Simulation summary

compound & space group & system & functional & mean atomic volume [Å³/atom] & observed \\
\hline
LiPF6 & P312 & - & r2SCAN0 & 10.1 & - \\
CoB & Cmcm & - & r²SCAN & 7.6 & CoB (Pnma): volume = 7.86 Å³/atom (diffraction) \\
TlSbTeSe & Pm, no. 6 & - & r2SCAN+rVV10 & 31.4 & - \\
NH2Se2Br2 & P-1, no. 2 & - & r2SCAN+D4 & 22.1 & - \\
Ba2Co2As2Cl & I4/mmm, no. 139 & - & r2SCAN+rVV10 & 22.7 & - \\
ScNbO4 & Pnc2, no. 30 & - & r²SCAN & 11.7 & - \\
CaAuSb & P63mc, no. 186 & - & GGA-PBE & 25.3 & CaAuSb (P63/mmc): volume = 23.85 Å³/atom (diffraction) \\
CsPt3Tl & Pmmn, no. 59 & - & r²SCAN & 26.8 & - \\
CsTlCdBr4 & Ama2, no. 40 & - & GGA-PBE & 44.3 & - \\
La2CrVO6 & P21/c, no. 14 & - & r2SCAN+U & 12.0 & - \\
Sr2AsI2 & C2/m, no. 12 & - & r2SCAN+rVV10 & 36.9 & - \\
MgAl2H8 & P1, no. 1 & spin-paired calculation & vdW-DF-cx & 9.9 & - \\